Calculated properties

A15 Nb3Sn (Pm-3n) | HSE06 | heat of formation: -0.28 eV/atom; vs lab value: NbSn0.3333 (alloy, Pm-3n): formation enthalpy = -21.59 kJ/mol (298 K, Knudsen effusion mass spectrometry at high temperature)
CoAl (P2_13) | PBEsol | heat of formation: -0.45 eV/atom; vs lab value: CoAl (Pm-3m): formation enthalpy = -108 kJ/mol (give or take 0.03, by calorimetry, though another measurement gave -0.694 eV)
In4Hf2PbO12 (P1) | SCAN (remark: doubtful: it includes the strain energy of another functional's geometry) | heat of formation: -2.33 eV/atom
Cs2Eu2AsSb (P4mm) | r²SCAN | heat of formation: -0.99 eV/atom
MgHg4Zn3S8 (P3m1) | HSE06 | heat of formation: -0.62 eV/atom
Cs2La2Bi2S (I4/mmm) | HSE06 (remark: doubtful: it includes the strain energy of another functional's geometry) | heat of formation: -1.22 eV/atom
GeGaSbSe (P3m1) | PET-OMat-S+D3(BJ) (machine-learned potential) | heat of formation: -0.19 eV/atom
Nb4Mn4Ni4GaSi3 (P-43m) | HSE06 (remark: doubtful) | heat of formation: -0.02 eV/atom
CrMn2Cu (Fm-3m) | r²SCAN | heat of formation: 0.45 eV/atom
Zr4C2TeSe (P-6m2) | PBEsol | heat of formation: -1.17 eV/atom
Rh2Co3 (Fmmm) | r²SCAN (remark: doubtful: it includes the strain energy of another functional's geometry) | heat of formation: 0.15 eV/atom
Ba6SnO8 (Fm-3m) | LDA | heat of formation: -2.80 eV/atom
Mg2HfZrSb4 (P2/m) | SCAN+rVV10 (remark: doubtful: it includes the strain energy of another functional's geometry) | heat of formation: -0.40 eV/atom
FeCo3Ni2 (Amm2) | HSE06 (remark: doubtful: it includes the strain energy of another functional's geometry) | heat of formation: -0.02 eV/atom
ScPb (Pnma) | HSE06 | heat of formation: -0.41 eV/atom
SrCuZnGe2 (I-4m2) | optB88-vdW | heat of formation: -0.42 eV/atom